Calculated properties

## CuZnTaTe4 (space group No. 23)
r2SCAN+rVV10 results
volume per atom: 30.1 Å3/atom

## K2Sr14Ge3Te9 (space group P2)
r2SCAN+rVV10 results
volume per atom: 34.4 Å3/atom

## Sr16Co7PtMo8O48 (space group No. 2)
r2SCAN+U results
volume per atom: 12.5 Å3/atom

## Ba2Sr2Bi2I (space group R-3m)
r2SCAN+rVV10 results
volume per atom: 43.6 Å3/atom

## InAl3P4 (space group P-43m)
r2SCANh results
volume per atom: 21.6 Å3/atom

## Sc8ON7 (space group Fm-3m)
r²SCAN results
volume per atom: 11.3 Å3/atom

## CaPbAlTaO6 (space group No. 146)
r²SCAN results
volume per atom: 11.6 Å3/atom

## K3Bi2SbSe6 (space group No. 12)
r2SCAN+rVV10 results
volume per atom: 29.6 Å3/atom

## TlBa6TiRu4O18 (space group No. 164)
r2SCAN+rVV10 results
volume per atom: 14.8 Å3/atom

## PbLa3Mo6O24 (space group P1)
r2SCANh results
volume per atom: 15.0 Å3/atom

## Sr32Ge7RuN32 (space group No. 5)
r2SCANh results
volume per atom: 18.1 Å3/atom

## InS (space group I4/mcm)
r2SCAN+rVV10 results
volume per atom: 24.9 Å3/atom
experimental value: InS (Pnnm): volume 23.29 Å³/atom (diffraction)